Simulation summary

Ga2SeS, neutral Se-on-Ga antisite (next to 1 Ga, 1 S and 2 Se) in a sheet, 36-atom cell by DFT (PBE) (remark: doubtful) → CBM depth below vacuum 5.40 eV
rhombohedral NaTaO₃ [R3c] by DFT (PBEsol) → density 7.039 g/cm^3, mean nearest-neighbour (NN) spacing 2.050 angstrom, lattice constant a 5.499 angstrom, unit-cell parameter c 13.62 angstrom, average distance between Ta and its 6 nearest neighbours 1.982 angstrom [experimental value: NaTaO3 (Pnma): density = 7.127 g/cm³ (single crystal)]
B1 ZrN, C dopant on a N site (C_N), 1 out of 16 by r2SCAN meta-GGA → density of electronic states g(E) within roughly 0.4 eV on either side of the Fermi level 0.310 states/eV per atom
roquesite (CuInS₂) by SCAN → calculated minimum direct band gap 0.328 eV [experimental value: band gap = 1.39 eV (powder, diffuse reflectance)]
Ir(110), 12.2 Å thin film by MEAM (force field) → surface energy γ 3.06 J m⁻²
Sc2MnGeTe5 [P3m1], neutral Te vacancy (site 3 of 5), 36-atom cell by DFT-LDA (remark: doubtful: the moment doesn't fit the electron count, so bands are partly filled on this k-mesh) → net spin magnetisation per cell 18.26 μ_B, highest spin moment of any atom 4.334 μ_B
MnSn2 [I4/mcm], (101) surface, 6.2 Å film by DFT (PBEsol) → surface energy γ 1.01 J m⁻²
orthorhombic NbPt₂(010) [Immm], 8.0 Å thin film by DFT (PBE) → density of electronic states g(E) within roughly 0.2 eV on either side of the Fermi level 0.783 states/eV per atom
rhombohedral InGaNAs [R3m] by PW91 (remark: doubtful) → average band velocity magnitude at EF 3.692 10⁵ m/s
CoCu2 [C2/m], (110) surface, 7.1 Å film by DFT (PBEsol) → calculated band-gap energy 0.00 eV
monoclinic Be₄HfTi₃Si₄ [P2/m], Y dopant on a Ti site (Y_Ti) (site 3 of 3), 1 out of 6 by DFT (PBE) → density of electronic states g(E) within roughly 0.4 eV on either side of the Fermi level 0.280 states/eV per atom
Ti4CN3 [R-3m], neutral Ti vacancy (next to 3 C and 3 N), 32-atom cell by DFT-LDA → density of electronic states g(E) within roughly 0.4 eV on either side of the Fermi level 0.316 states/eV per atom
cubic perovskite SrSiO₃, neutral O vacancy defect (v_O), 40-atom cell, μi = μi(pure element) by DFT (PBEsol) → defect formation energy 5.94 eV
monoclinic HfTi₃O₈ [P2], neutral Ti vacancy defect (v_Ti) (site 1 of 3), 24-atom cell, μi = μi(pure element) by DFT (PBE) (remark: doubtful: it includes the strain energy of another functional's geometry) → defect formation energy 15.18 eV
orthorhombic perovskite SrZrO₃ [Pnma] by SevenNet-l3i5 (machine-learned potential) → average volume per atom 14.3 Å³ per atom [experimental value: volume = 13.79 Å³/atom (diffraction)]
Al3PAsSb [P3m1], Sn substituting for P, 1 in 4 by mBJ → calculated width of the largest electronic gap close to EF 0.991 eV, calculated energy of the lowest unoccupied state relative to the highest occupied state 0.000 eV